Calculated properties

Compound & Space group & Method & Atomic volume [A^3/atom] & expt. \\
\hline
c-BAs & - & DFT (r2SCAN) & 13.7 & volume = 13.63 Å³/atom (diffraction) \\
Ga$_3$P$_2$As & No. 156 & DFT (PBEsol) & 20.9 & - \\
Ba & Im-3m & DFT (LDA) & 49.7 & volume = 63.44 Å³/atom (300 K, diffraction) \\
YPt$_2$ & No. 227 & PET-MAD-S 1.6 (machine-learned potential) & 18.6 & volume = 18.22 Å³/atom (diffraction) \\